RuNbO₄ (Cmmm, #65), lattice parameters set to VNbO₄ values; PBEsol; average nearest-neighbor distance: 1.977 angstrom; average distance from the Ru site to its 6 nearest neighbors: 1.984 angstrom
wurtzite InP (P63mc); PBEsol (remark: without LO-TO splitting); highest Γ-point phonon frequency: 327 cm⁻¹; vs observed: InP (zinc blende, F-43m): highest zone-centre phonon 302 cm⁻¹ (confocal micro-Raman)